Computed values

r²SCAN gives LiKH2S2 (P-4m2) an electron band mass of 0.53 m₀.

r²SCAN predicts that ZrSr2Si2O8 (P4bm) (remark: doubtful) has a direction-averaged hole mass mh (harmonic mean) of 3.972 m₀.

PBEsol gives SnC (P63mc) an atomic volume of 15.9 Å³/atom.

r²SCAN predicts that rock-salt SnS (Fm-3m) has a K0 of 59 GPa. When SnS (alpha) is measured, the bulk modulus is 36.6 GPa.

PBE+D3(BJ) gives Mo3LiS6 (P-3m1) a calculated density of 5.097 g cm⁻³, an average nearest-neighbor distance of 2.425 Å, a length of lattice vector a of 3.202 Å, a c-axis length of 17.88 Å and a d_avg (S site to first-shell neighbours) of 2.433 Å.

SevenNet-0 (machine-learned potential) gives TiPbSr2O6 (P4/mmm) an arithmetic mean of the Voigt and Reuss shear moduli of 74.96 GPa, a Young's modulus (Voigt–Reuss–Hill average) of 188.7 GPa, an elastic constant C11 of 249.0 GPa, an elastic constant C12 of 67.99 GPa, an elastic constant C13 of 70.30 GPa and an elastic constant C33 of 257.1 GPa.

PBEsol gives CuAgCr2Ti2S8 (Imm2) (+2% uniaxial strain along [100]) a maximum local spin moment of 2.705 μ_B, a total energy per atom referenced to zero strain of 2.037 meV per atom and a uniaxial stress (tension positive) of 1.918 GPa.

RPBE gives tausonite (TiSrO3) (-4.5% (111) biaxial strain, out-of-plane dimension fixed) an electron band mass of 0.52 m₀. Experiment gives TiSrO3 (Pm-3m) an electron mass of 1.8 mₑ (roughly, a density-of-states mass, at light doping, below 9 K, from the electronic specific heat, on Nb-doped single crystals).